* ZrGe2Si3N8 (Pm): PBE volume 12.4 Å³/atom
* Al8Cu3Ni2Co3 (Pmm2): MACE-MPA-0 (machine-learned potential) volume 12.2 Å³/atom
* cubic LaAlO3 (Pm-3m): r2SCAN volume 10.9 Å³/atom [lab value: volume 11.08 Å³/atom (diffraction)]
* CsCl-type AgSc: PBEsol volume 19.3 Å³/atom [lab value: volume 19.86 Å³/atom (diffraction)]
* AlGa3Sc2N6 (Cm): PBEsol volume 12.2 Å³/atom
* beta-Hg: LDA (remark: doubtful: it relaxed to a cell whose proportions differ from the given one's by over 8%) volume 20.0 Å³/atom [lab value: Hg (P21/c): volume 45.13 Å³/atom (diffraction)]
* Li4NH (I4_1/a): PBEsol volume 9.5 Å³/atom [lab value: volume 9.79 Å³/atom (293 K, diffraction)]
* Pt2Rh (P-3m1): PBE volume 15.1 Å³/atom
* HT-clinoenstatite MgSiO3: PBEsol volume 10.8 Å³/atom [lab value: MgSiO3 (Pbca): volume 10.39 Å³/atom (diffraction)]
* CdInAlO4 (R3m): MACE-MPA-0 (machine-learned potential) volume 12.7 Å³/atom
* Mg3SbAs (Cmme): PBEsol volume 25.9 Å³/atom
* PdPtCu6 (Fm-3m): r2SCAN volume 12.4 Å³/atom